rock-salt ZrO: theory against experiment

### Lattice constant a
| source | value | notes |
|---|---|---|
| DFT (r2SCAN) | 4.574 Å | calculated |
| DFT-PBEsol | 4.541 Å | calculated |
| measured | 4.62 Å | diffraction |

### Volume
| source | value | notes |
|---|---|---|
| PET-OMat-S (machine-learned potential) | 12.2 Å³/atom | calculated |
| DFT (r2SCAN) | 11.97 Å³/atom | calculated |
| HISS+SOC | 11.69 Å³/atom | calculated |
| LAK | 12.46 Å³/atom | calculated |
| MS0 | 12.01 Å³/atom | calculated |
| MS2 | 11.81 Å³/atom | calculated |
| DFT (LDA) | 11.36 Å³/atom | calculated |
| TM | 11.99 Å³/atom | calculated |
| revPBE | 12.32 Å³/atom | calculated |
| DFT-PBEsol | 11.6 Å³/atom | calculated |
| DFT-PBE | 12.14 Å³/atom | calculated |
| r2SCAN+rVV10 | 11.87 Å³/atom | calculated |
| hybrid DFT (HSE06) | 11.74 Å³/atom | calculated |
| MACE-MPA-0 (machine-learned potential) | 12.56 Å³/atom | calculated |
| measured | 12.33 Å³/atom | diffraction |